Computed values

- NaSn2P2 [R-3m]: r2SCAN meta-GGA atomic volume 24.1 Å³ per atom
- LaScIr2 [Fm-3m]: r2SCAN meta-GGA atomic volume 19.9 Å³ per atom
- Cs2Ta3ReO12 [No. 160]: r2SCAN meta-GGA atomic volume 15.8 Å³ per atom
- Ba9Nb2O8(PO4)4 [P-3m1]: r2SCAN meta-GGA atomic volume 15.6 Å³ per atom
- Cu3Ga3SiSe8 [No. 81]: r2SCAN meta-GGA atomic volume 22.4 Å³ per atom
- Cd2ScAsO6 [No. 148]: HSE06 hybrid DFT atomic volume 11.0 Å³ per atom
- NaAgI2 [No. 31]: r2SCAN meta-GGA atomic volume 39.5 Å³ per atom
- NaBe2F5 [No. 15]: r2SCAN meta-GGA atomic volume 9.2 Å³ per atom
- LuZrTc4 [No. 216]: r2SCAN meta-GGA atomic volume 17.3 Å³ per atom
- Cd3ZnGe4O12 [No. 148]: r2SCAN meta-GGA atomic volume 11.0 Å³ per atom
- orthorhombic Ti2NbAl: r2SCAN+rVV10 atomic volume 16.6 Å³ per atom
- GeAs2 [Pnma]: r2SCAN meta-GGA atomic volume 23.8 Å³ per atom
- ε-VO(PO4) [No. 9]: r2SCAN meta-GGA atomic volume 11.7 Å³ per atom; vs lab value: VO(PO4) (Pnma): volume 11.87 Å³/atom (diffraction)
- K2Hf(AsO4)2 [P-3]: r2SCAN meta-GGA atomic volume 17.1 Å³ per atom
- SbAsO3 [No. 160]: HSE06 hybrid DFT atomic volume 22.0 Å³ per atom; vs lab value: SbAsO3 (P21/c): volume 16.33 Å³/atom (diffraction)
- Ag3SbPo4 [No. 121]: r2SCAN meta-GGA atomic volume 36.3 Å³ per atom